DFT results

## Ca₃AsBr₃ (Pm3̄m)
r2SCAN meta-GGA results
volume per atom: 29.7 Å3/atom

## Ca₂HfZrSb₄ (P2/m)
rev-vdW-DF2 results
volume per atom: 28.1 Å3/atom

## CaMgZnAl (F4̄3m)
PET-MAD-S 1.6 (machine-learned potential) results
volume per atom: 21.2 Å3/atom

## AgMg2BO4 (I-42m)
DFT (PBEsol) results
volume per atom: 10.5 Å3/atom

## Mn₂BiSe (C2/m)
DFT (PBEsol) results
volume per atom: 19.9 Å3/atom

## Ge2P3N (P21)
r2SCAN meta-GGA results
volume per atom: 16.4 Å3/atom

## Cu3Au-type MnPt₃
r2SCAN meta-GGA results
volume per atom: 14.9 Å3/atom
experiment: volume = 14.80 Å³/atom (diffraction)

## GeSi₅ (P2/m)
r2SCAN meta-GGA results
volume per atom: 20.5 Å3/atom

## zincblende GaSb (F4̄3m), (111) in-plane biaxial strain of +2.4%
DFT-LDA results
volume per atom: 29.2 Å3/atom

## cubic SrWO₃
DFT (PBEsol) results
volume per atom: 12.4 Å3/atom

## CsSbN (C2/m)
HSEsol results
volume per atom: 37.2 Å3/atom

## NbGeSe (P4/nmm)
optB88-vdW results
remark: doubtful: the cells may differ in a second way, such as a distortion that only some of them made, so their differences needn't come from the stated change
volume per atom: 18.5 Å3/atom